DFT results

When Hf2RuAl3 in P63/mmc is calculated with PET-OMat-S (machine-learned potential), the average volume per atom is 17 Å³/atom. We ran PBEsol on Ru2NiCu5 in C2/m and found that its average volume per atom is 12 Å³/atom. When GaSe (gallium selenide) in F-43m is calculated with PET-OMat-S (machine-learned potential), the average volume per atom is 30 Å³/atom. Experiment gives GaSe (P63/mmc) a volume of 24.24 Å³/atom (diffraction). We ran r2SCAN on SrTeF6 in C2/m and found that its average volume per atom is 22 Å³/atom. We ran BEEF-vdW on Co2Ni3Al3 in Amm2 (at 2.5 GPa) and found that its average volume per atom is 12 Å³/atom. We ran r2SCAN on Co2RuAl4 in R3m and found that its average volume per atom is 14 Å³/atom. We ran revTPSS on MoMnAs in P4/nmm (remark: not the ground state; doubtful) and found that its average volume per atom is 15 Å³/atom. We ran PET-OMAD-S (machine-learned potential) on GeSiO4 in I41md ((001) plane strained biaxially by +3%) and found that its average volume per atom is 9 Å³/atom. We ran SCAN+rVV10 on AsS2 in P-3m1 and found that its average volume per atom is 20 Å³/atom. We ran r2SCAN on Ni3P2 in P4/mbm (at 6 GPa) and found that its average volume per atom is 11 Å³/atom. When Ga5Al2N5Sb2 in R3m is calculated with r2SCAN, the average volume per atom is 16 Å³/atom. When HfTiTe4 in Imma is calculated with rVV10, the average volume per atom is 30 Å³/atom. We ran PET-MAD-S 1.6 (machine-learned potential) on Pd8TeSe in C2 ((001) plane strained biaxially by -1%) and found that its average volume per atom is 16 Å³/atom. We ran PBEsol on Pd4Pt4Si3Ge in I4mm and found that its average volume per atom is 15 Å³/atom. We ran PET-OMat-S (machine-learned potential) on Cu2GeTe3 in Imm2 and found that its average volume per atom is 28 Å³/atom. We ran r2SCAN on Hf5Pd in Cmmm (uniaxial strain ∥ [100]: +1%) and found that its average volume per atom is 21 Å³/atom.